| compound | space group | system | measured | method | remark | calculated smallest direct gap [eV] |
|---|---|---|---|---|---|---|
| Sn3MgO4 | Amm2 | +1.6% (001) biaxial strain, out-of-plane dimension fixed | - | PBE0@PBE | - | 3.623 |
| YIn2N3 | C2/c | -1.5% biaxial strain in the (001) plane | - | PBE0@PBE | - | 2.714 |
| SnO | - | two-dimensional (2D) nanosheet | - | GGA-PBE | - | 3.315 |
| LaBa2NbO6 | Amm2 | - | - | GGA-PBE | - | 2.620 |
| LuScTa2O8 | Cm | -3% uniaxial strain along [100] | - | PW91 | - | 3.910 |
| ordered PbHgS0.5Se1.5 | Pm | - | - | B3PW91 | - | 1.417 |
| Ta2O5 | Pmmn | - | Ta2O5 (Amm2): band gap = 4.0 eV (powder, diffuse reflectance) | HSE06 hybrid DFT | - | 4.366 |
| Ti3SiO8 | Cmmm | using the Sn3SiO8 cell parameters | - | SCAN | - | 1.763 |
| Hf3Si3N8 | R3 | - | - | GLLB-SC | - | 4.931 |
| GaAl2F9 | P4/mmm | - | - | vdW-DF-C09 | - | 5.683 |
| 2H-SnS2 | P-3m1 | - | smallest direct gap = 2.88 eV (CdI2 type (C6), direct transition, optical absorption) | B3LYP | - | 2.917 |
| Na2SeO4 | Fddd | +1.6% uniaxial strain along [001] | - | HSE06 hybrid DFT | - | 5.307 |
| ScP | P63mc | on the lattice of InP | unstrained ScP (Fm-3m): band gap = 1.1 eV | GGA-PBE | - | 1.877 |
| Cu3AsS4 | Pmn21 | (001) biaxial strain, ε = +0.5% | unstrained Cu3AsS4 (Pmn21): smallest direct gap = 1.44 eV (optical and photocurrent spectra) | HSE06 hybrid DFT | - | 0.656 |
| GaAl2PAs2 | P3m1 | under uniaxial strain of -1% in the [0001] direction | - | HSE06@PBE | - | 2.223 |
| InGa3Se3S | P3m1 | at 1 GPa | - | LDA+SOC | - | 0.460 |
| Ge4ScBi3Te10 | Pm | (001) biaxial strain, ε = -0.75% | - | r2SCANh | doubtful: the step to a band edge, which was taken from another method's bands, may not hold here | 1.084 |
| ordered RuGe0.5Si0.5 | P21 | under uniaxial strain of +3% in the [100] direction | unstrained RuGe0.5Si0.5 (alloy, P213): band gap = 0.2 eV (electrical transport) | HSEsol | doubtful: the step to a band edge, which was taken from another method's bands, may not hold here | 0.543 |
| A-type Y2O3 | P-3m1 | -1% biaxial strain in the (10-10) plane | unstrained Y2O3 (Ia-3): band gap = 5.5 eV | HSE06@PBE | - | 6.425 |
| K2AgTaS4 | Fddd | - | - | HSE06@PBE | - | 3.629 |
| ordered W0.5Mo0.5Se2 | P-6m2 | under uniaxial strain of -0.75% in the [0001] direction | unstrained W0.5Mo0.5Se2 (alloy, P63/mmc): smallest direct gap = 1.56 eV (optical absorption at room temperature) | GW (G0W0@PBE) | - | 1.775 |
| AlTaO4 | I-4m2 | - | - | PBE0@PBE | - | 5.099 |
| SiO2 | Fd-3m | at 3 GPa | SiO2 (P42/mnm) at ambient pressure: optical gap = 8.75 eV (single crystal, 290 K, optical absorption threshold) | GGA-PBEsol | - | 5.554 |
| KBiZr2O6 | Pmm2 | - | - | HSE06 hybrid DFT | - | 4.622 |
| Pb3SnSe4 | P4/mmm | +0.8% uniaxial strain along [110] | - | HSE06 hybrid DFT | - | 0.394 |
| ordered In0.5Al0.5P0.5As0.5 | Pmm2 | - | - | WC | - | 0.796 |
| ordered W0.5Mo0.5S0.5Te1.5 | P3m1 | under uniaxial strain of +2% in the [11-20] direction | - | mBJ | - | 0.705 |
| LuTaO4 | Pc | - | - | HSE06 hybrid DFT | - | 5.321 |
| ordered Ga0.75Al0.25P | P-4m2 | - | - | HSE06@PBE | - | 2.283 |
| ordered HfS0.5Se1.5 | P3m1 | under uniaxial strain of +1.2% in the [11-20] direction | unstrained HfS0.5Se1.5 (alloy, P-3m1): band gap = 1.35 eV (300 K, optical absorption edge) | DFT-LDA | - | 1.017 |
| ordered InP0.6As0.4 | Cm | under uniaxial strain of -1% in the [001] direction | InP0.6As0.4 (alloy, F-43m): band gap = 0.93 eV (film, 4 K, photoluminescence) | GGA-PBE | doubtful: the gap is so narrow that the bands may be crossed or inverted | 0.048 |
| LuScAl2O6 | Imm2 | using the LaScAl2O6 cell parameters | - | mBJ | - | 4.857 |